When alpha-zirconium (space group P63/mmc) (pressurized to 4 GPa) is calculated with optB86b-vdW (remark: without LO-TO splitting), the ω_max(Γ) is 179 cm-1.
When zinc-blende aluminum arsenide (+0.75% (110) biaxial strain) is calculated with GGA-PBEsol (remark: without LO-TO splitting), the ω_max(Γ) is 351 cm-1. Measurements on unstrained AlAs (zinc blende, F-43m) find a highest zone-centre phonon of 363 cm⁻¹ (Raman).
We ran LDA on IrCuAl2 (space group P4/mmm) (remark: without LO-TO splitting) and found that its ω_max(Γ) is 407 cm-1.
When D022 TaAl3 (space group I4/mmm) (-3.6% biaxial strain in the (110) plane, other dimensions held) is calculated with GGA-PBEsol (remark: without LO-TO splitting), the ω_max(Γ) is 427 cm-1.
When L11 PtCu is calculated with r²SCAN (remark: without LO-TO splitting), the ω_max(Γ) is 241 cm-1.
We ran GGA-PBEsol on B2 ruthenium aluminide (+0.8% (001) biaxial strain) (remark: without LO-TO splitting) and found that its ω_max(Γ) is 317 cm-1.
When Ta2IrCu (space group I4/mmm) is calculated with GGA-PBEsol (remark: without LO-TO splitting), the ω_max(Γ) is 212 cm-1.
When Pb2SnSTe2 (space group P-3m1) is calculated with LDA (remark: without LO-TO splitting), the ω_max(Γ) is 184 cm-1.
We ran GGA-PBEsol on LiAlSi (space group F-43m) ((110)-plane biaxial strain: +2%, cell clamped out of plane) (remark: without LO-TO splitting) and found that its ω_max(Γ) is 359 cm-1.
When lithium aluminum oxide (space group R-3m) (same cell size and shape as LiRhO2) is calculated with GGA-PBEsol (remark: without LO-TO splitting), the ω_max(Γ) is 614 cm-1.
When w-aluminum nitride (-2% (0001) biaxial strain) is calculated with GGA-PBEsol (remark: without LO-TO splitting), the ω_max(Γ) is 731 cm-1. As measured, AlN (F-43m) has a highest zone-centre phonon of 646 cm⁻¹ (film, infrared spectroscopic ellipsometry).
When hcp ruthenium metal (pressurized to 3 GPa) is calculated with PET-OMAD-S (machine-learned potential) (remark: without LO-TO splitting), the ω_max(Γ) is 261 cm-1.